Calculated properties

crystal  symmetry  case  theory  remark  result  observed
B1 Co1  Pnma, orthorhombic  2.5 GPa  PET-MAD-S 1.6 (machine-learned potential)  -  average volume per atom 7.5 Å³/atom  B1 Co1 (Pnma) at ambient pressure: volume = 7.86 Å³/atom (diffraction)
Si1 Ti1  Cmmm, orthorhombic  -  MACE-MPA-0 (machine-learned potential)  -  average volume per atom 14.4 Å³/atom  -
GeSiO4  P21/c  -  DFT (PBEsol)  -  computed min. direct gap 2.980 eV  -
Se5 Te3 W4  P3m1, trigonal  under uniaxial strain of -1.5% in the [1-100] direction  r2SCAN+rVV10  doubtful  electron band mass 0.44 m0  -